Calculated properties

With DFT (r2SCAN), we obtain for Ga2InAu2 (space group P6_3/mmc) a length of lattice vector a of 4.222 Å and a length of lattice vector c of 13.058 Å. In experiments on it, a = 4.21, c = 12.986 Å (single crystal, 293 K, single-crystal X-ray diffraction). Calculations on an O atom (bonded to 1 In, 1 Ga and 1 Zn; 2.67 Å from the defect) at an O vacancy holding one H (charge +1; as H on metal; the missing O was bonded to 1 In, 2 Ga and 1 Zn; nearest metals Ga at 1.7 Å, In at 2.5 Å, Ga at 2.6 Å, Zn at 2.7 Å and Ga at 3.4 Å) in InGaZnO4 (amorphous, low density, 5.53 g/cm³) with DFT (r2SCAN) (remark: such values missed their lab check; a learned potential made the glass) yield an oxygen-17 quadrupolar coupling C_Q of 5.10 MHz and a quadrupole asymmetry parameter η of 0.28. Calculations on an hcp Re bicrystal boundary of symmetric tilt type, GB plane (20-23), tilt axis [1-210] with PBEsol + spin-orbit coupling + Landauer transport (remark: the same calculation in r2SCAN missed its lab check) yield a RA product of 1.24 fΩ m², an average reflection probability R of 55.0 % and a Landauer conductance per unit area of 0.4425 ×10¹⁵ S/m². With HSE06-D3(BJ)//r2SCAN+rVV10, we obtain for the reaction Ga* + H(Me2amd)(g) → Ga(Me2amd)* + H* (on O) (Me2amd = N,N'-dimethylacetamidinate) at a top Ga atom (originally bonded to 3 O) on bare β-Ga2O3(010) (1.37 nm² cell) (remark: not checked against measurements; the surface is metastable, as it has a lower form) a reaction energy of the ligand uptake step of -3.71 eV. With r2SCAN + spin-orbit coupling, we obtain for MgAg2Cd (space group Fm-3m) (remark: not checked against measurements) a ballistic-limit conductance per cross-sectional area, current crossing the (001) plane of 0.795 ×10¹⁵ S/m², a ballistic-limit conductance per cross-sectional area, current crossing the (110) plane of 0.780 ×10¹⁵ S/m², a ballistic-limit conductance per cross-sectional area, current crossing the (111) plane of 0.819 ×10¹⁵ S/m² and a ⟨G/A⟩ in the ballistic limit, averaged over all plane normals of 0.797 ×10¹⁵ S/m². Calculations on the reaction C6H11* + H2 → C6H12 + H* at a full inhibitor layer of 3-hexyne (bound by hexyne + H* → C6H11*; 2.8 per nm²) on Cu2O(100) with 5.6 bridging OH/nm² (model of native copper oxide) (lateral cell area: 1.43 nm²) with rev-vdW-DF2//r2SCAN+rVV10 (remark: r2SCAN+rVV10 missed its lab check on layers' densities and losses; the gaseous product is hardly bound there) yield a reaction energy from the separated reactants to the adsorbed products of 0.92 eV. With RPBE on rescaled r2SCAN geometries, we obtain for a self-supporting film (orientation (111), thickness 3.1 nm) of gold (Au) (space group Fm-3m) (13-layer slab at 300 K, current in the [10-1] direction) (remark: not checked against measurements) a ballistic conductance per unit width at E − E_F = -0.2 eV of 34.3 G₀/nm, a ballistic conductance per unit width at E − E_F = -0.1 eV of 34.6 G₀/nm, a ballistic conductance per unit width at E − E_F = +0.1 eV of 35.5 G₀/nm and a ballistic conductance per unit width at E − E_F = +0.2 eV of 35.9 G₀/nm. With rev-vdW-DF2 on r2SCAN+rVV10 geometries, we obtain for one CH4 molecule in phosphosilicate glass with one P to eight Si (modelled as Si32P4O74) (remark: not checked against measurements; the glass is a bond-switching model) a dissolution energy at the most favourable site (referenced to the free gas, negative for binding, 5-cell median) of -0.27 eV. With HSE06 on r2SCAN geometries, we obtain for Cu interstitial at the (111) coherent twin boundary in zinc selenide (ZnSe) (space group F-43m) (rotation-type twin, total supercell charge +1) (remark: not checked against measurements) a minimum segregation energy over sites in the planar fault, for the side of the polar fault on which the defect has the lower energy, negative if bound to the fault of -0.001 eV and a minimum segregation energy over sites near the planar fault, for the side of the polar fault on which the defect has the lower energy, negative if bound to the fault of -0.004 eV. Calculations on gaseous C2H4 (name: ethylene) with CCSD(T)//ωB97X-D3(BJ) yield a vertical ionisation energy (VIE) of 10.75 eV and an IE_ad of 10.47 eV. Calculations on As_B in c-boron arsenide (lowest-energy configuration for each charge state) with hybrid DFT (HSE06) (remark: not checked against measurements) yield an elastic dipole P at charge +2, Fermi level at the valence band maximum, with P_ij = P δ_ij (positive for expansion of the host) of 15.5 eV. With rev-vdW-DF2, we obtain for HCl* → Cl* + H* on N-precovered Mo(110) (8.0 N/nm²) (simulation cell of 1.12 nm² in the surface plane) a length of the breaking Cl-H bond in the transition state of 1.49 Å, a transition-state imaginary-mode wavenumber with immobile slab atoms, sign dropped of 635 cm⁻¹, a net QTAIM charge on the adsorbate in the transition state of -0.19 e and a ZPE correction to E_a,fwd of -0.08 eV. With PBE0-D3(BJ)//ωB97X-D3(BJ), we obtain for the gas-phase dissociation MgEt(OH) → MgEt + OH (remark: not checked against measurements) a dissociation energy at 0 K of 4.44 eV. With HSE06-D3//r2SCAN+rVV10, we obtain for HexSH adsorbed on Si(100)-(2×1), with one Cl on each dimer atom (coverage 0.85 per nm², intact) (remark: not checked against measurements) an E_ads (negative for stable adsorption) of -0.51 eV. Calculations on t-Hf0.25Zr0.75O2:Ba (P42/nmc) with 6.25% Ba on the cation sublattice and 3.12% charge-compensating V_O on the O sublattice (relaxed lattice parameters and positions (zero stress), one Zr23Hf7Ba2O62 SQS, no configurational averaging) with DFT (r2SCAN) (remark: the same calculation in r2SCAN+rVV10 missed its lab check; the tetragonal cell is distorted, and is tetragonal only on average; linear only in small fields) yield a mean static k value at fixed strain of 39.4, a minimum principal static dielectric constant (clamped, constant strain) of 30.0, a middle principal static relative permittivity at fixed strain of 38.3 and a largest principal static relative permittivity ε^S of 49.8. Calculations on w-GaN with Mg at 18.8% of the metal sites and charge-balancing vacancies at 6.25% of the N sites (relaxed lattice parameters and positions (zero stress), one Ga39Mg9N45 SQS, no configurational averaging) with r2SCAN+rVV10 (remark: not checked against measurements) yield a unit-cell dimension a of 3.235 Å and a unit-cell dimension along the c axis of 5.215 Å. Calculations on the gas-phase dissociation VO⁺ → V + O⁺ with ωB97M-V//ωB97X-D3(BJ) (remark: not checked against measurements; a ground state's spin is unsure) yield a D(0 K) of 12.64 eV. With hybrid DFT (HSE06), we obtain for V_O + 2 F near the amorphous SiO2/amorphous InGaZnO4 interface, model 2 (d_int = 6.6 Å (in a-InGaZnO4, from interface #1)) (remark: one site in one model) a total spin moment in charge state 0 of 0.00 Bohr magnetons. Calculations on one Cd atom on free-standing pristine graphene with RPBE on r2SCAN+rVV10 geometries (remark: the same calculation in r2SCAN+rVV10 missed its lab check) yield a binding energy at the most stable site, relative to the free atom (positive = bound) of -0.12 eV and a relative energy of the permeation transition state (reference: isolated atom) of 12.83 eV. With ωB97M-V//r2SCAN+rVV10, we obtain for the etch step *Al + *OH + HF(g) + H2O(g) → *Al-F + H2O(g) + H2O(g) (HF turning OH into H2O, with H2O as the proton's relay) on amorphous Al2O3 surface with an OH density of 7.2 nm⁻² (lateral cell area of 1.11 nm²) (remark: not checked against measurements; one patch of a glass that a learned potential made; the surface is metastable, as it has a lower form) an E_coads of both molecules before reaction (negative if bound) of -1.43 eV, a reaction energy from the separated reactants to the separated products of -0.50 eV, a ΔE (separated reactants → separated products, best site) of -0.70 eV and an energy change from the separated reactants to the products as adsorbed, desorption not included of -1.45 eV. Calculations on thermal Ru ALD on Ru(0001) with [Ru(CH2CHCH2)2(cod)] as precursor and N2H4 as co-reactant (doses: 10 Pa for 2 s then 100 Pa for 10 s, with 5 s purges, cod: 1,5-cyclooctadiene) with a mean-field microkinetic model on RPBE//rev-vdW-DF2 (worse than guessing on published processes) (remark: this model missed its lab check; the model has no sink for the precursor's carbon, so any that stays limits growth; no growth of Ru; that may be false, as this functional puts deposition too far uphill) yield a net Ru GPC at 100 °C of 0.00 atoms/nm², a net Ru GPC at 200 °C of 0.00 atoms/nm², a net Ru GPC at 300 °C of 0.00 atoms/nm² and a net Ru GPC at 400 °C of 0.00 atoms/nm². Calculations on the formation of MoO(HCl)(NH2)* from MoO(NH3)Cl* on the Mo/N-terminated (001) surface of β-Mo2N with harmonic transition-state theory on r2SCAN+rVV10//rev-vdW-DF2 (remark: the same calculation in rev-vdW-DF2 missed its lab check on barriers; only an estimate, as no saddle converged) yield a log10 k_fwd (s⁻¹) at 200 °C of -14.1, a log10 k_fwd (s⁻¹) at 300 °C of -9.1, a log10 k_fwd (s⁻¹) at 400 °C of -5.5 and a log₁₀ of the backward rate constant k_b (s⁻¹) at 300 °C of 10.1. Calculations on GaMe3 adsorbed on Ge(100)-(2×1), with one H on each dimer atom (coverage 0.78 per nm², reacted: split into GaC2H6 (on Ge) and CH3 (on Ge), 1 Ga-C bond opened) with rev-vdW-DF2//r2SCAN+rVV10 (remark: not checked against measurements; other products may be lower) yield an adsorption energy of the reacted state relative to the gas-phase molecule (negative if exothermic) of -0.49 eV. Calculations on the aqueous cleavage of the Si-O bond of Si(CH2NH2)(OH)2-OSiH3 (a cluster model of a low-k film or a silane's monolayer) by water (helped by H3PO4) (3 added explicit waters, c(etchant) = 1 mol/L, along the associative path) with B3LYP-D4/C-PCM (remark: this method missed its lab check) yield a ΔG at 25 °C from the lower to the upper of the two points defining the ωB97M-V barrier of 73.5 kJ mol⁻¹.